DFT results

NiCr2O4 (Fd-3m); optB88-vdW; atomic volume: 10 Å^3/atom; vs expt.: volume = 10.24 Å³/atom (302 K, diffraction)
Nd3Ni13B2 (P6/mmm); RPBE; atomic volume: 14 Å^3/atom; vs expt.: volume = 13.14 Å³/atom (diffraction)